HfZrO4 (space group I41/amd) was studied in SevenNet-0 (machine-learned potential), where its cell volume per atom equals 11.1 A^3/atom. Within WC, BiAuCs2Br6 (space group P4/mmm, no. 123) (at a pressure of 4 GPa) is found to have a cell volume per atom of 32.4 A^3/atom. Within PET-OMat-S (machine-learned potential), GaInY2Se6 (space group P-6m2, no. 187) (at a pressure of 4 GPa) is found to have a cell volume per atom of 26.4 A^3/atom. Within DFT (PBE), Ti4H5 (space group P-42m) is found to have a cell volume per atom of 9.1 A^3/atom. Within DFT (PBE), Sn2CdMgO6 (space group R3, no. 146) (+1.5% equibiaxial strain in (11-20)) is found to have a cell volume per atom of 12.8 A^3/atom. BaSrGa4 (space group Pmmm) was studied in DFT (PBE), where its cell volume per atom equals 28.0 A^3/atom. Al5Ga2InN8 (space group P-42m, no. 111) (-1% equibiaxial strain in (001)) was studied in PET-OMat-S (machine-learned potential), where its cell volume per atom equals 11.4 A^3/atom. Within MACE-MPA-0 (machine-learned potential), WLi8O6 (space group R-3, no. 148) (+3% equibiaxial strain in (0001)) is found to have a cell volume per atom of 9.5 A^3/atom. Within PET-OMAD-S (machine-learned potential), NiAs-type nickel bismuthide (under uniaxial strain of +2% in the [0001] direction) is found to have a cell volume per atom of 19.0 A^3/atom. TlMnF3 (space group Pm-3m) was studied in DFT (PBE), where its cell volume per atom equals 15.9 A^3/atom. CdSbS2Br (space group C2/m) was studied in PET-OMAD-S (machine-learned potential), where its cell volume per atom equals 23.9 A^3/atom. When it is measured, the volume is 24.56 Å³/atom (293 K, diffraction). Within DFT (PBE), GeSiN2O (space group P21) (+1.5% biaxial strain in the (100) plane) is found to have a cell volume per atom of 13.5 A^3/atom.